Computed values

Task: estimate the vdW-DF-cx result for RuMoNb2 (P4/mmm).
Answer: formation energy per atom -0.24 eV/atom

Task: estimate the MACE-MPA-0 (machine-learned potential) result for SrSnO2 (Pmmn).
Answer: minimum optical phonon frequency ω_min at the Γ point (imaginary modes negative) 35.55 cm^-1

Task: estimate the DFT (r2SCAN) result for Mn3Ge (I4/mmm) (remark: not the ground state; doubtful: it relaxed to a cell whose proportions differ from the given one's by over 8%).
Answer: minimum optical phonon frequency ω_min at the Γ point (imaginary modes negative) 158.0 cm^-1

Q: What does PET-OMAD-S (machine-learned potential) give for cinnabar (mercury sulfide) (P3_221)?
A: The bulk elastic modulus is 24 GPa.
In experiments on it, the bulk modulus is 19.4 GPa (cinnabar, powder, compressibility data).

Task: estimate the DFT (r2SCAN) result for PbZr3Ba4O12 (Im-3m) (+1.6% uniaxial strain along [111]) (remark: without LO-TO splitting).
Answer: highest-frequency Γ mode without LO–TO splitting 752 cm^-1

Q: What does DFT-PBEsol give for Li2CdZnSb2 (R3m)?
A: The electron band mass is 0.05 m_0.

Task: estimate the PET-OMat-S+D3(BJ) (machine-learned potential) result for HgAg2GeTe4 (I-42m).
Answer: bulk elastic modulus 44 GPa

Task: estimate the DFT (LDA) result for BiCdBaH (P3m1).
Answer: average volume per atom 25.0 Å³/atom

Task: estimate the r²SCAN+D3(BJ) result for copper aluminum diselenide (Pm) (at 0.5 GPa) (remark: without LO-TO splitting).
Answer: highest-frequency Γ mode without LO–TO splitting 380 cm^-1

Task: estimate the r²SCAN+rVV10 result for Mo2WSTe3Se2 (Cm) (+3% biaxial strain in the (001) plane, other dimensions held).
Answer: minimum optical phonon frequency ω_min at the Γ point (imaginary modes negative) 75.98 cm^-1

Task: estimate the vdW-DF-cx result for InZnMg (F-43m).
Answer: DOS within ~0.4 eV of EF 0.346 states/eV per atom

Q: What does WC give for Bi2In4Sr (C2/m) (on the lattice of BaIn4Bi2)?
A: The DOS within ~0.2 eV of EF is 0.550 states/eV per atom.

Q: What does DFT (r2SCAN) give for Ag3Cu3Pt2 (Fmmm)?
A: The mean bond length at the Ag site for 12-fold coordination is 2.748 Å.

Task: estimate the DFT (LDA) result for KIn4I5 (I4/m).
Answer: average volume per atom 38.4 Å³/atom

Q: What does PET-OMAD-S (machine-learned potential) give for Al3In2Sb5 (I-4m2)?
A: The isotropic shear modulus μ (Hill approximation) is 24.19 GPa, the E_VRH is 61.61 GPa, the c11 is 83.06 GPa, the c12 is 17.14 GPa, the c13 is 35.32 GPa and the c33 is 66.72 GPa.

Task: estimate the PET-OMAD-S (machine-learned potential) result for SnCdCu2S2Se2 (C2).
Answer: minimum optical phonon frequency ω_min at the Γ point (imaginary modes negative) 51.09 cm^-1